Task: estimate the r2SCAN meta-GGA result for MgIn2SnSb4 (I-4).
Answer: enthalpy of formation -0.23 eV atom⁻¹

Task: estimate the r2SCAN meta-GGA result for Ta2Nb6Os7B2 (No. 65).
Answer: enthalpy of formation -0.35 eV atom⁻¹

Task: estimate the r2SCAN meta-GGA result for NBT (No. 99).
Answer: calculated lowest direct bandgap 2.67 eV
Measurements on Bi0.5Na0.5TiO3 (rhombohedral perovskite, R3c) find a band gap of 3.07 eV (powder, UV-vis absorption).

Task: estimate the r²SCAN+rVV10 result for RuS2Br6 (C2/c).
Answer: enthalpy of formation -0.21 eV atom⁻¹

Task: estimate the r²SCAN+rVV10 result for MgMn(OH)6 (R3).
Answer: maximum local magnetic moment 2.54 μB, Js 0.00 T and energy gain of the FM state over the most stable alternative spin configuration -1 meV per magnetic atom

Task: estimate the r2SCAN meta-GGA result for MgNiGe (No. 216).
Answer: K0 99 GPa

Task: estimate the r²SCAN+rVV10 result for rubidium tellurate (No. 139).
Answer: ρ 5.43 g cm⁻³, E_compound − E_competing phases 7 meV/atom and crystal binding energy relative to isolated atoms 3.79 eV atom⁻¹

Task: estimate the r2SCAN meta-GGA result for Ca5Mo2As4S2 (No. 12).
Answer: magnetic moment per atom 0.00 μ_B/atom

Task: estimate the DD-RSH-CAM with spin-orbit coupling result for In2BrCl (No. 38).
Answer: calculated band gap Eg 1.38 eV

Q: What does r²SCAN+rVV10 give for K2OsI6 (No. 14)?
A: The maximum local magnetic moment is 1.31 μB, the Js is 0.00 T and the energy gain of the FM state over the most stable alternative spin configuration is -8 meV per magnetic atom.

Q: What does GGA-PBE give for Na3CoH6 (No. 14)?
A: The magnetic moment per atom is 0.00 μ_B/atom.

Task: estimate the r2SCAN meta-GGA result for Cs2AgCuO4 (Amm2).
Answer: enthalpy of formation -0.94 eV atom⁻¹

Task: estimate the r2SCAN meta-GGA result for Cd2SiTe4 (No. 82).
Answer: ρ 5.45 g cm⁻³, E_compound − E_competing phases 10 meV/atom and crystal binding energy relative to isolated atoms 2.63 eV atom⁻¹

Q: What does GGA-PBE give for CoNi2P (No. 82)?
A: The enthalpy of formation is -0.42 eV atom⁻¹.

Task: estimate the r²SCAN+rVV10 result for ThBr2F2 (No. 63).
Answer: magnetic moment per atom 0.00 μ_B/atom

Q: What does r²SCAN+rVV10 give for Ga2(NH2)F5 (No. 1)?
A: The magnetic moment per atom is 0.00 μ_B/atom.